First-principles data

With rev-vdW-DF2, we obtain for WSnSe4 in P-6m2 a lowest optical phonon at the zone centre (negative if imaginary) of 20.94 cm⁻¹.
Calculations on SnPbGe₂ in R3m (+1% uniaxial strain along [0001]) with revPBE yield a calculated band gap of 0.00 eV.
Calculations on HfZr₂N₃ in P3̄m1 (-2% biaxial strain in the (0001) plane) with SevenNet-l3i5 (machine-learned potential) yield an energy relative to the unstrained cell of 12.68 meV/atom and a mean in-plane stress, positive in tension of -8.596 GPa.
With hybrid DFT (HSE06), we obtain for an ultrathin sheet of BiScSTe₂ (+2% biaxial strain in its plane) (remark: doubtful) an electron affinity of 5.09 eV.
Calculations on ordered W₀.₅Mo₀.₅O₂ in Cm (at 1.5 GPa) with DFT (r2SCAN) yield a hole mass (harmonic mean over directions) of 0.461 m_e.
With DFT-PBE, we obtain for HfZrO4 in Pmmn (-1.6% biaxial strain in the (001) plane) a hole mass (harmonic mean over directions) of 1.221 m_e, an energy relative to the unstrained cell of 10.69 meV/atom and a mean in-plane stress, positive in tension of -9.217 GPa.
Calculations on 8H-zinc sulfide (+1% biaxial strain in the (10-10) plane) with PET-MAD-S 1.6 (machine-learned potential) yield a volume of 19.8 Å³ per atom. Experiment gives unstrained ZnS (8-layer polytype, P63mc) a volume of 19.71 Å³/atom (diffraction).
Calculations on ZrTaSiN in R3m with MACE-MPA-0 (machine-learned potential) yield a shear modulus (Hill average) of 41.43 GPa, a Young's modulus (Hill average) of 112.3 GPa, an elastic constant C11 of 229.9 GPa, an elastic constant C12 of 129.3 GPa, an elastic constant C13 of 115.2 GPa and an elastic constant C33 of 114.4 GPa.